* tetragonal AuCu2AlS4 (I-42m), neutral S-on-Au antisite (SAu), 32-atom simulation cell: r²SCAN mean radial shift ⟨Δr⟩ of the defect's first neighbours (negative if inward) 0.076 Å, maximum host-atom displacement 0.253 Å
* tetragonal Ba2CuWO6 (I4/mmm), neutral F at an interstitial site (F_i), relative to the pure elements, supercell of 30 atoms: r²SCAN formation energy -0.07 eV
* FeIrGa (P-62m): HSE D(E) averaged from about 0.4 eV below to about 0.4 eV above EF 0.268 states/eV per atom, spin polarization near the Fermi level -8.50 %, maximum atom-resolved spin moment 3.502 μB
* orthorhombic LaPd3Ge (Imma): PET-MAD-S 1.6 (machine-learned potential) formation energy -0.77 eV/atom
* tetragonal Cs2TaSBr5 (I4mm), I substituting for Br (IBr) (site 2 of 2), substitution level 1/20: CAM-B3LYP calculated widest gap in the density of states around EF 5.585 eV, calculated electronic gap between occupied and empty levels 5.585 eV
* rutile-type zirconium(IV) oxide, neutral O vacancy (VO), O-rich environment, 24 atoms per supercell: DFT-LDA (remark: doubtful: it includes the strain energy of another functional's geometry) formation energy 7.52 eV
* Mg2NF (I41/amd), (110) surface, 8.9 Å film: HSE mean nearest-neighbour (NN) spacing 1.974 Å, film thickness measured between the outermost atomic centers 7.231 Å, shortest nearest-neighbor distance 1.931 Å
* monoclinic WCu4 (Pm): vdW-DF-cx D(E) averaged from about 0.4 eV below to about 0.4 eV above EF 0.585 states/eV per atom
* monoclinic Al2SeSTe (Cc): r²SCAN (remark: doubtful) reciprocal of the direction-averaged inverse hole effective mass 1.693 m_e
* tetragonal ordered Mg0.5Hg0.5Se (I-42d), (110) surface plane, film thickness 8.5 Å: HSE electron affinity χ 4.04 eV
* orthorhombic MgCu2SiS4 (Pmn21), Nb substituting for Cu (NbCu), substitution level 1/8: OFR2 net spin magnetic moment per cell 4 μB, maximum atom-resolved spin moment 2.041 μB
* orthorhombic InGa5P4As2 (C222), neutral interstitial Ga (Ga_i), relative to the pure elements, supercell of 24 atoms: r²SCAN formation energy 3.85 eV
* Mg5Se4Te (I-4m2), (100) surface, 4.3 Å film: WC (remark: doubtful: it includes the strain energy of another functional's geometry) γ_surf 0.46 J m-2
* Y4Ru3Ni (I4/mmm): PET-OMat-S (machine-learned potential) elastic stiffness c44 31.93 GPa, polycrystalline Poisson's ratio ν (Hill average) 0.326, longitudinal sound speed in the polycrystalline material 4.529 km s⁻¹, S-wave velocity of the polycrystalline material 2.302 km s⁻¹, Debye temperature from elastic constants 284.8 K
* Sr2AlGeAs (P21/m), (100) surface, 14.6 Å film: LAK ionization potential 3.23 eV
* tetragonal CrIr2Rh (I-4m2): HSE net magnetization 0.69 Bohr magnetons per atom
* cubic dinickel orthosilicate (Fd-3m), As substituting for Si (AsSi), substitution level 1/8: HSE calculated widest gap in the density of states around EF 1.962 eV, calculated electronic gap between occupied and empty levels 1.425 eV, net spin magnetic moment per cell 31 μB, maximum atom-resolved spin moment 1.744 μB
* Sn2Si2CGe3 (Cmm2), P substituting for C (next to 4 Sn), 16.7% P: HISS D(E) averaged from about 0.4 eV below to about 0.4 eV above EF 0.071 states/eV per atom
* monoclinic Au7Ag5 (C2/m), neutral Ag vacancy (VAg) (next to 4 Ag and 8 Au), Au-rich environment, 36 atoms per supercell: r²SCAN formation energy 0.59 eV
* K2NiF4-type dicalcium germanate: r²SCAN mean atomic volume 11.7 Å³ per atom [experiment: Ca2GeO4 (Pnma): volume = 14.46 Å³/atom (295 K, diffraction)]
* Ru2CoAl3 (Fmmm), Pt substituting for Al (next to 2 Co and 6 Ru), 1 in 12: SCAN+rVV10 (remark: doubtful: it includes the strain energy of another functional's geometry) substitutional energy 1.85 eV
* MgCrO4 (C2/m), P substituting for O (site 3 of 5), 1 in 32: MS0 net spin magnetic moment per cell 3 μB, maximum atom-resolved spin moment 0.944 μB
* tetragonal Ti2TaVN2 (P4mm): r²SCAN mean atomic volume 11.9 Å³ per atom
* monoclinic Ga3B5In4P8As4 (C2): r²SCAN mean interatomic distance between gallium and its 4 nearest neighbouring atoms 2.388 Å, mean interatomic distance between boron and its 4 nearest neighbouring atoms 2.095 Å
* orthorhombic KTl2AgH4 (Imm2): GGA-PBEsol (remark: doubtful: the cell and its end members may not have kept one structure) ΔE_mix vs. Imm2 Tl3AgH4 and Imm2 K3AgH4 -9.685 meV atom⁻¹
* monoclinic Mo9Pt2Ag (P2/m), W substituting for Mo (WMo) (site 2 of 4), substitution level 1/18: PET-OMAD-S (machine-learned potential) substitutional energy 0.15 eV
* monoclinic TiCoNi2Si2 (P21/m), (100) surface plane, film thickness 11.4 Å: HSE (remark: doubtful: it includes the strain energy of another functional's geometry) γ_surf 1.99 J m-2
* RuPtP (F-43m), (110) surface, 7.8 Å film: GGA-PBEsol D(E) averaged from about 0.2 eV below to about 0.2 eV above EF 0.543 states/eV per atom
* SrCaPtAu, (110) film, about 8 Å thick, with Ag for the outermost Au: r²SCAN (remark: doubtful: the k-mesh, or the interpolation on it, may be too coarse) E_vac − EF 2.82 eV
* Sr3Zn3SiGe2 (R32): HSE longitudinal sound speed in the polycrystalline material 4.581 km s⁻¹, S-wave velocity of the polycrystalline material 2.807 km s⁻¹, Debye temperature from elastic constants 316.1 K
* In3Sn (P4/mmm): r²SCAN+D3(BJ) (remark: doubtful) D(E) averaged from about 0.4 eV below to about 0.4 eV above EF 0.455 states/eV per atom
* trigonal Ti6CN (P-31c), neutral interstitial N (N_i), 48-atom simulation cell: r²SCAN maximum host-atom displacement 0.080 Å